{"compound": "PbBaZr2O6", "space_group": "P4/mmm", "system": "-2% uniaxial strain along [100]", "method": "PBE", "mean atomic volume [A^3/atom]": 14.8}
{"compound": "W4Mo2Ir3Ag3", "space_group": "Pm", "system": "-2% isotropic strain within the (001) plane", "method": "PET-OMAD-S (machine-learned potential)", "mean atomic volume [A^3/atom]": 14.9}
{"compound": "AuCu3-type ScIn3", "space_group": "Pm-3m", "system": "+2% biaxial strain in the (001) plane", "experimental value": "unstrained ScIn3 (Pm-3m): volume 22.18 Å³/atom (diffraction)", "method": "PBEsol", "mean atomic volume [A^3/atom]": 22.6}
{"compound": "GaAlAsSb", "space_group": "Pmm2", "method": "PBE", "mean atomic volume [A^3/atom]": 26.8}